Calculated properties

PBE predicts that ordered AlP<sub>0.5</sub>Sb<sub>0.5</sub> [No. 216] has a volume of 25.3 Å^3/atom. LDA predicts that GeSi<sub>2</sub>N<sub>4</sub> [No. 160] (at p = 16 GPa) has a directional harmonic mean hole mass ⟨1/m<sub>h</sub>*⟩⁻¹ of 0.856 m_0. PBEsol gives Y<sub>2</sub>GeMoS<sub>8</sub> [No. 119] (-2% equibiaxial strain in (001)) a volume of 23.6 Å^3/atom. PET-OMat-S (machine-learned potential) predicts that ordered Mg<sub>0.5</sub>Cd<sub>0.5</sub>Co<sub>2</sub>O<sub>3</sub> [No. 156] (+1.5% equibiaxial strain in (0001)) has a volume of 13.2 Å^3/atom. PBEsol predicts that Sc<sub>6</sub>AlN<sub>7</sub> [No. 166] has an E<sub>form</sub> of -1.97 eV/atom. WC gives PbNi2O3 [Cmmm] (at 6 GPa) a density of electronic states g(E) within roughly 0.2 eV on either side of the Fermi level of 0.674 states/eV per atom, a spin polarisation of the electronic states near the Fermi level of -30.65 % and a highest spin moment of any atom of 0.250 μ_B. SCAN predicts that CoCuAl<sub>2</sub> [No. 123] has a density of electronic states g(E) within roughly 0.2 eV on either side of the Fermi level of 0.281 states/eV per atom, an avg. Fermi velocity v<sub>F</sub> of 7.388 10⁵ m/s, a spin polarisation of the electronic states near the Fermi level of 2.01 % and a highest spin moment of any atom of 0.727 μ_B. PBEsol gives an isolated sheet of WReS<sub>4</sub> an E<sub>vac</sub> − E<sub>F</sub> of 4.37 eV. Experiment gives unstrained BaO2 (I4/mmm) a highest zone-centre phonon of 843 cm⁻¹ (powder, Raman). PBE predicts that tetragonal barium peroxide [No. 139] (+1% equibiaxial strain in (110)) (remark: without LO-TO splitting) has a maximum zone-center phonon frequency (no LO-TO splitting) of 874 1/cm. PBEsol gives Li6PAs [P-6m2] (+4.5% biaxial strain in the (10-10) plane, other dimensions held) a directional harmonic mean hole mass ⟨1/m<sub>h</sub>*⟩⁻¹ of 0.436 m_0. GLLB-SC gives ordered Ba<sub>0.75</sub>Sr<sub>0.25</sub>O [No. 221] a conduction-band effective mass of 0.54 m_0. PBE gives Ti<sub>2</sub>ZrMoSi<sub>4</sub> [No. 6] (-1% axial strain in the [001] direction) a maximum distance from Zr to its first-shell neighbors of 2.837 Å and a mean strain normal to the load axis of 0.298 %. PBE gives SrMgTi<sub>2</sub>O<sub>6</sub> [No. 107] a lowest q = 0 optical phonon frequency ν<sub>opt</sub> (minus sign if imaginary) of -67.77 1/cm, a relative permittivity ε<sub>r</sub> (electronic contribution, averaged over directions) of 4.300, a n<sub>avg</sub> (long-wavelength limit, mean over directions) of 2.074 and a linear birefringence (e-ray index minus o-ray index) of -0.124. PBE predicts that a sheet of BiSbTe3 has an ionisation energy of 5.23 eV. EAM (force field) gives nickel [No. 139] an ω<sub>max</sub>(Γ) of the simulation cell of 335.0 1/cm. PBE predicts that Na<sub>2</sub>CoNiO<sub>4</sub> [No. 164] has a calculated band-gap energy of 0.00 eV. Measurements on unstrained WSe2 (2H, P63/mmc) find a band gap of 1.2 eV (bulk, indirect). PBE0 gives 2H-tungsten diselenide (+2% axial strain in the [11-20] direction) a calculated band-gap energy of 2.00 eV. PBE predicts that an isolated sheet of Mn<sub>2</sub>PAsS<sub>6</sub> has a magnetic moment of 0.40 μB per atom. PET-MAD-S 1.6+D3(BJ) (machine-learned potential) predicts that ordered YSc<sub>0.5</sub>In<sub>0.5</sub>N<sub>2</sub> [No. 160] has a G<sub>Hill</sub> of 108.4 GPa, a Hill Young's modulus E<sub>H</sub> of 268.1 GPa, a c<sub>11</sub> of 330.2 GPa, a c<sub>12</sub> of 96.50 GPa, a c<sub>13</sub> of 83.19 GPa and a c<sub>33</sub> of 342.0 GPa. PBEsol gives Cu4In3GaO8 [P-3m1] (-0.75% biaxial strain in the (0001) plane) a strain energy E<sub>s</sub> of 1.056 meV per atom and a mean in-plane normal stress in the tension-positive convention of -1.510 GPa. LDA predicts that minrecordite (CaZnC<sub>2</sub>O<sub>6</sub>) has a calculated minimum direct energy gap of 4.899 eV. PBE predicts that MoFeB [No. 69] (+3% equibiaxial strain in (001)) has an a of 4.678 Å, a unit-cell parameter b of 7.714 Å, a lattice constant c of 7.493 Å, a mass per unit volume of 7.988 g/cm³, an avg. NN distance r<sub>NN</sub> of 2.305 Å and a minimum first-shell distance around Fe of 2.320 Å. r2SCAN gives BaGaGeH [No. 156] (+3% equibiaxial strain in (11-20)) a strain energy E<sub>s</sub> of 11.61 meV per atom and a mean in-plane normal stress in the tension-positive convention of 2.874 GPa. In the lab, unstrained SnS2 (hexagonal, P-3m1) shows a band gap of 2.3 eV. GW (G0W0 from PBE) predicts that 2H-tin disulfide [No. 164] (+2% axial strain in the [1-100] direction) has a calculated band-gap energy of 1.88 eV. PBEsol predicts that SnZnTe2 [P-4m2] (remark: without LO-TO splitting) has a maximum zone-center phonon frequency (no LO-TO splitting) of 160 1/cm. PBE+D3(BJ) predicts that InGaTe2 [P-6m2] (remark: without LO-TO splitting) has a maximum zone-center phonon frequency (no LO-TO splitting) of 278 1/cm. r2SCAN gives WRu [No. 166] a density of electronic states g(E) within roughly 0.2 eV on either side of the Fermi level of 0.900 states/eV per atom and an avg. Fermi velocity v<sub>F</sub> of 5.752 10⁵ m/s. As measured, BaSe (Fm-3m) has a band gap of 3.6 eV. GLLB-SC predicts that B1 barium selenide has a calculated band-gap energy of 4.08 eV. PBEsol gives ordered Cd<sub>0.5</sub>Hg<sub>0.5</sub>S<sub>0.5</sub>Se<sub>0.5</sub> [No. 156] an E<sub>form</sub> of -0.38 eV/atom. HSE06 predicts that ordered Sn<sub>0.5</sub>Ge<sub>0.5</sub>Se<sub>2</sub> [No. 65] has a calculated band-gap energy of 0.00 eV. PBEsol predicts that RhSn [No. 194] (constrained to the PtSn lattice) has a N(E<sub>F</sub>) of 0.504 states/eV per atom and an avg. Fermi velocity v<sub>F</sub> of 6.169 10⁵ m/s. PBEsol predicts that an isolated sheet of magnesium alanate (biaxially strained in plane by +1.5%) has a calculated band-gap energy of 4.33 eV.